Simulation summary

BaIn2AgZn (space group I4mm)
functional: DFT-HSE06
computed E_g: 0.00 eV

Sr3V2O8 (space group R-3m)
functional: DFT-PBEsol
computed E_g: 3.66 eV
experiment: optical gap = 3.85 eV (rhombohedral, fundamental absorption boundary, optical absorption)

germanium selenide (space group Cmc21)
functional: rVV10
computed E_g: 0.00 eV
experiment: GeSe (Pnma): band gap = 1.0 eV (single crystal, optical absorption)

zinc silicon arsenide (space group R3m), at 3 GPa
functional: DFT-HSE06
computed E_g: 0.00 eV
experiment: ZnSiAs2 (chalcopyrite, I-42d) at ambient pressure: band gap = 1.7 eV (300 K, direct)

F6FePt (space group R-3)
functional: DFT-HSE06
computed E_g: 0.00 eV

BiF6Ga (space group R-3), biaxial ε_∥ = -0.5%, (11-20) plane
functional: DFT-HSE06
computed E_g: 6.25 eV

HfVAl6 (space group P4/mmm)
functional: DFT-PBEsol
computed E_g: 0.00 eV

SrC2-II (space group C2/c)
functional: DFT-HSE06
computed E_g: 3.40 eV

GaVO4 (space group I41/amd), at 6 GPa
functional: DFT-PBEsol
computed E_g: 2.54 eV

anticotunnite lithium sulfide
functional: DSH
computed E_g: 5.87 eV

GdO2Sc (space group R-3m), same cell size and shape as LuScO2
functional: DFT-HSE06
computed E_g: 0.00 eV

Ni6Sc4TiV (space group C2/m)
functional: HISS
computed E_g: 0.00 eV

TiIr (space group Cmmm)
functional: DFT-PBEsol
computed E_g: 0.00 eV
experiment: TiIr (phase not stated): band gap = 0 eV (a metal, no gap)

In4GaP3As2 (space group Imm2)
functional: HISS
computed E_g: 1.32 eV

anticotunnite lithium oxide, ε_biax = +2.4% in the (001) plane, all other strains zero
functional: DFT-HSE06
computed E_g: 7.11 eV
experiment: unstrained Li2O (Fm-3m): optical gap = 6.6 eV (optical absorption)

GeSi3 (space group Cmcm), biaxial ε_∥ = -0.75%, (001) plane
functional: DFT-r2SCAN
computed E_g: 0.64 eV

α-ThSi2-type LaGe2 (space group I41/amd)
functional: DFT-PBEsol
computed E_g: 0.00 eV
experiment: band gap = 0 eV (ThSi2 type (tI12), a metal, no gap)

titanium dioxide-II, biaxial ε_∥ = -0.5%, (001) plane
functional: DD-r2SCANH
computed E_g: 4.35 eV
experiment: TiO2 (Pbcn): optical gap = 3.18 eV (nanostructure, roughly, taken as an indirect gap, at an unstated temperature, by EELS and diffuse reflectance, on a nanocrystalline powder)

HfNi4Zr (space group F-43m)
functional: DFT-HSE06
computed E_g: 0.00 eV

Li5Pd (space group P-62m)
functional: HSE03
computed E_g: 0.00 eV

P2PbZn (space group I-42d)
functional: HISS
computed E_g: 0.99 eV

F6IrPb (space group R-3)
functional: vdW-DF-cx
computed E_g: 0.00 eV

Mg5SSeTe3 (space group R3m)
functional: DFT-PBEsol
computed E_g: 1.63 eV

Mg4NbS5 (space group I4/m)
functional: DFT-HSE06
computed E_g: 0.00 eV